First-principles data

aluminum (Al); PBEsol; V/N: 16.3 Å3/atom; vs experiment: volume 16.41 Å³/atom (diffraction)
TaPtAl$_{2}$(010) surface (Pmc2$_{1}$, no. 26), 11.3 Å film; PBEsol; average nearest-neighbor distance: 2.640 Å; slab thickness d between the centres of the outermost atoms: 9.699 Å; shortest interatomic distance d$_{min}$: 2.567 Å
HfTa$_{3}$O$_{8}$ (I4/mmm, no. 139); MACE-MPA-0 (machine-learned potential); V/N: 10.6 Å3/atom
AgAl3 (P4/mmm), neutral Al interstitial, under -1% of biaxial strain in the (001) plane, 32-atom cell, Ag-rich; TPSS (remark: doubtful: it includes the strain energy of another functional's geometry); ΔE$_{f}$: 2.67 eV